Computed values

compound	symmetry	system	functional	remark	result	measured
WTaCo₆	P6̄m2	-	DFT (PBE)	-	density ρ 12.70 g cm⁻³; nearest-neighbor distance averaged over all atoms 2.488 Å; a-axis lattice constant 5.130 Å; c 4.121 Å; average distance from the Ta site to its 12 nearest neighbors 2.573 Å	-
Hf₂ZrGeO₈	Cmmm	-	MACE-MPA-0 (machine-learned potential)	-	cell volume per atom 12.1 Å³ per atom	-
Si₂GeO₆	C222	biaxial ε∥ = -0.8%, (001) plane	DFT (PBE)	-	effective mass of electrons 0.54 mₑ	-
MoPtSe₄	P6̄m2	-	PBE+D3(BJ)	-	cell volume per atom 20.0 Å³ per atom	-
HfCo₆Ge₆	P6/mmm	-	DFT (PBEsol)	-	ΔEf -0.39 eV atom⁻¹	-
Zn2NiO3	P-3m1	-3% biaxial strain in the (0001) plane, other dimensions held	DFT (PBE)	-	nearest-neighbor distance averaged over all atoms 2.097 Å; d_min(Zn–first shell) 2.111 Å; longest center-to-vertex distance in the Zn coordination polyhedron 2.115 Å	-
Al₂Ir	P4/mmm	-	DFT (PBE)	-	ΔEf -0.66 eV atom⁻¹	-
A15 Zr₃Au	Pm3̄n	biaxial ε∥ = -2%, (110) plane	EAM (force field)	-	E_strain 4.669 meV/atom; average in-plane stress (tensile positive) -1.690 GPa	-
CaGa2	P63/mmc	at 2 GPa	DFT (PBE)	-	relative volume change -3.840 %	-
anatase TiO2	I41/amd	-	MACE-MPA-0 (machine-learned potential)	-	lowest optical-branch frequency at the BZ center (negative for an imaginary mode) 96.73 1/cm	-
Ge₂BiSbTeSe₄	Cm	-	HSE06@PBE	-	computed VBM–CBM gap 0.31 eV	-
WMoRuCo	Pmmm	-	PET-OMat-S (machine-learned potential)	-	modulus of rigidity (Hill average) 102.5 GPa; Young's modulus (Voigt–Reuss–Hill average) 272.2 GPa; Poisson's ratio (Voigt–Reuss–Hill average) 0.328; polycrystalline longitudinal elastic wave velocity vl 5.543 km/s; transverse wave speed cT in a polycrystalline solid 2.803 km/s; θD from elastic constants 388.1 K	-
In₄P₃Cl₃	P1̄	-	r2SCAN meta-GGA	-	D(E) averaged from about 0.2 eV below to about 0.2 eV above EF 0.332 states/eV per atom	-
W₂Mo	Fmmm	-	PET-MAD-S 1.6 (machine-learned potential)	-	lowest optical-branch frequency at the BZ center (negative for an imaginary mode) 109.4 1/cm	-
BaTiTe₃	P6₃/mmc	biaxial ε∥ = -2%, (0001) plane	r2SCAN meta-GGA	-	a-axis lattice constant 7.534 Å; c 6.452 Å; density ρ 5.947 g cm⁻³; nearest-neighbor distance averaged over all atoms 2.968 Å; d_min(Te–first shell) 2.768 Å; longest center-to-vertex distance in the Te coordination polyhedron 2.768 Å	-
ordered Ge₀.₅Si₀.₅O₂	C2	(001) in-plane biaxial strain of +1.5%, no out-of-plane cell relaxation	PBE+D3(BJ)	doubtful	hole effective mass (harmonic mean over directions) 3.402 mₑ	-
fcc ruthenium	-	-	optB88-vdW	-	D(E) averaged from about 0.2 eV below to about 0.2 eV above EF 1.117 states/eV per atom; average band velocity magnitude at EF 6.838 10⁵ m/s; modulus of rigidity (Hill average) 183.9 GPa; Young's modulus (Voigt–Reuss–Hill average) 460.3 GPa; elastic stiffness constant C11 474.5 GPa; elastic stiffness constant C12 226.2 GPa	Ru (P63/mmc): shear modulus = 168.6 GPa, Young's modulus = 430 GPa
Co5ZnO8	F-43m	-	r2SCAN meta-GGA	-	total magnetic moment per atom 0.21 μB per atom	-
Ba₂SrTi₃O₉	P3m1	-	DFT (PBE)	-	computed smallest direct gap 2.620 eV	-
Ba₂ZrTiO₆	Fm3̄m	-	SevenNet-l3i5+D3(BJ) (machine-learned potential)	-	cell volume per atom 13.9 Å³ per atom	-
TaTe2	-	sheet	DFT (PBE)	without LO-TO splitting	highest phonon wavenumber at q = 0 (without LO–TO splitting) 217 1/cm	-
GaAlAsSb	P3m1	-	PET-OMat-S (machine-learned potential)	-	cell volume per atom 26.8 Å³ per atom	-
ThCr2Si2-type LaNi₂As₂	-	-	rVV10	-	cell volume per atom 18.2 Å³ per atom	-
yttrium niobate	P4̄m2	-	rSCAN	-	computed VBM–CBM gap 2.08 eV	YNbO4 (C2/c): band gap = 4.4 eV (transmittance)